[PBE0] Ta3NbO10 (space group Pm), under biaxial strain of +1.6% in the (001) plane: computed smallest direct gap = 4.953 eV
[GGA-PBE] SnO2 (space group P6_222): computed smallest direct gap = 1.868 eV [measured: SnO2 (P42/mnm): band gap = 3.5 eV (n-type electrode)]
[TASK] cubic perovskite PbSnO3 (space group Pm-3m): computed smallest direct gap = 4.220 eV [measured: PbSnO3 (Fd-3m): band gap = 2.8 eV (powder, UV-vis diffuse reflectance)]
[PBE0@PBE] ZnHfO3 (space group R3c): computed smallest direct gap = 6.196 eV